Simulation summary

formula, symmetry, experimental value, method, cell volume per atom [Å³ per atom]
YRe4Si2, Cmmm, -, GGA-PBE, 16.7
NaCaBiCl6, P312, -, r2SCAN+rVV10, 27.1
CaScMg2Si2, Pmn21, -, r2SCAN meta-GGA, 20.9
BaRuGe, Cmcm, -, r2SCAN meta-GGA, 31.1
thallium tin triiodide (TlSnI3), Pnma, -, r2SCAN+rVV10, 39.0
sodium hexafluorozirconate (Na2ZrF6), C2/c, Na2ZrF6 (P21/c): volume = 13.34 Å³/atom (diffraction), r2SCAN meta-GGA, 12.9
Cs2ZnO2, C2/m, -, r2SCAN meta-GGA, 25.6
Ba2Ru3ZnP4, P4/nmm, -, r2SCAN+rVV10, 19.4